compound, space group, method, calculated band gap [eV], expt.
CuFeVO5 (copper iron vanadium oxide), "C2/c, No. 15", r2SCAN+rVV10, 0.87, -
CsPbBr3, Cmcm, DD-RSH-CAM with spin-orbit coupling, 3.61, -
Al1 I1 S1, "Pca21, No. 29", r2SCAN meta-GGA, 3.53, -
K2RuTaO6, P4/mmm, HSE06 hybrid DFT, 1.36, -
Na2 O7 Si3, "Cmc21, No. 36", r2SCAN meta-GGA, 5.38, -
RaPtI6 (radium platinum iodide), "R-3, No. 148", HSE06 hybrid DFT, 1.49, -
Li1 N2 O6 Rb1, "Cm, No. 8", HSE06 hybrid DFT, 4.69, -
Ba4PbBr10, Immm, HSE06 hybrid DFT, 4.58, -
KAgF4 (potassium silver fluoride), "I4/mcm, No. 140", HSE06 hybrid DFT, 4.09, -
Tl2HgSnSe4 (thallium mercury tin selenide), "I-42m, No. 121", r2SCAN+rVV10, 0.81, band gap 1.26 eV
SnP7 (tin phosphide), "P-3, No. 147", r2SCAN meta-GGA, 1.79, -
CrTi2S4 (chromium titanium sulfide), "C2/m, No. 12", r2SCAN meta-GGA, 0.00, -
CsHg2Br5, P21/m, GGA-PBE, 2.16, -
LiGdO2 (lithium gadolinium oxide), "P21/c, No. 14", r2SCAN meta-GGA, 4.23, -
B1 C3 N3 Sr2, "Cm, No. 8", r2SCAN meta-GGA, 1.66, -
Al4 As1 P3, "P-43m, No. 215", HSEsol, 1.85, -
Ac3O4(N3), Cmmm, r2SCANh, 4.11, -
Ba2TiSnO6 (barium titanium tin oxide), "Fm-3m, No. 225", DD-RSH-CAM with spin-orbit coupling, 5.67, -
perovskite KMgF3, Pm-3m, HSE06 hybrid DFT, 9.46, -
CsCl (cesium chloride), "Amm2, No. 38", HSE06 hybrid DFT, 6.26, "CsCl (CsCl type, Pm-3m): band gap 8.3 eV (mostly low-temperature values)"
LiBaVO4 (lithium barium vanadium oxide), "P63, No. 173", HSE06 hybrid DFT, 5.55, -
Mn2VF6 (manganese vanadium fluoride), "C2/m, No. 12", r2SCAN meta-GGA, 1.39, -
Br8 Ca3 Te5 Y4, "C2/m, No. 12", r2SCAN+rVV10, 1.22, -
Ca2ZnGe (calcium zinc germanide), "P21/m, No. 11", BEEF-vdW, 0.00, -